Calculated properties

Formula, Symmetry, Case, observed, Functional, E_form [eV per atom]
monoclinic Sm2MnVO6, "P21/c, No. 14", -, -, r2SCAN+U, -3.13
cubic Li7Ag5Sb4, "P-43m, No. 215", -, -, DFT (PBE), -0.39
BeF2, P-4m2, -, "BeF2 (P3121): formation enthalpy = -3.547 eV/atom (298 K, Kubaschewski thermochemical tables)", DFT (PBE), -3.24
triclinic C2H2NBr2, "P-1, No. 2", -, -, r2SCAN+D4, 0.01
monoclinic Li2ZrBr4Cl2, "C2/m, No. 12", -, -, r2SCAN meta-GGA, -1.83
monoclinic NaBC5, "Pm, No. 6", spin-unpolarized, -, r2SCAN meta-GGA, -0.10
orthorhombic SrSnO3, Pnma, -, -, DFT (PBE), -2.20
orthorhombic SrAg2SnSe4, "Ama2, No. 40", -, -, HSEsol, -0.80
Al2SiCN2, P63mc, -, -, r2SCAN meta-GGA, -1.16
orthorhombic EuIrGe, "Pnma, No. 62", -, -, r2SCAN meta-GGA, -0.72
VMn2Co3As3, Amm2, -, -, r2SCAN meta-GGA, -0.33
cubic Fr2KSbCl6, "Fm-3m, No. 225", -, -, HSEsol, -1.66
tetragonal Eu2RhH4, "I4/mmm, No. 139", -, -, r2SCAN meta-GGA, -0.60
rhombohedral Sr4Be3Si3F2, "R3m, No. 160", -, -, r2SCAN meta-GGA, -1.28
PbMg(CO3)2, R-3, -, -, r2SCAN meta-GGA, -1.85
orthorhombic RbLiFe2O4, "Pma2, No. 28", -, -, r2SCAN meta-GGA, -1.82
cubic Na2MoSiF6, "Fm-3m, No. 225", -, -, HSE06 hybrid DFT, -2.16
K2S2O6, P321, -, formation enthalpy = -413.6 kcal/mol (298 K), r2SCAN meta-GGA, -1.78
rhombohedral Ta5GeC4, "R3m, No. 160", -, -, r2SCAN meta-GGA, -0.60
orthorhombic IrPTe, "Pmn21, No. 31", -, -, r2SCAN+D4, -0.56
rhombohedral LaCdS2I, "R-3m, No. 166", -, -, r2SCAN+rVV10, -1.48
trigonal Tc3N2, "P3m1, No. 156", -, -, r2SCAN meta-GGA, -0.11
trigonal KNb2CTe2, "P-3m1, No. 164", -, -, r2SCAN meta-GGA, -0.58
tetragonal Fe2BeB2, "P4/mbm, No. 127", -, -, r2SCAN meta-GGA, -0.30
orthorhombic V2SiO4, "Pmma, No. 51", -, -, r2SCAN+U, -2.53
Tl2MgSnSe4, I-42m, -, -, r2SCAN+rVV10, -0.73
rhombohedral Gd2MgMnO6, "R-3, No. 148", -, -, r2SCAN+U+rVV10, -3.16
cubic MnPdBi, "F-43m, No. 216", -, -, r2SCAN meta-GGA, -0.29
orthorhombic LuAsSe, "Pnma, No. 62", -, -, r2SCAN meta-GGA, -1.53
hexagonal Zr3Ti2GaAl3, "P63/mcm, No. 193", -, -, r2SCAN meta-GGA, -0.46
hexagonal CsPdBr3, "P63/mmc, No. 194", -, -, r2SCAN+rVV10, -1.08
tetragonal Cs2CdFeO4, "I-4, No. 82", -, -, r2SCAN+U, -1.46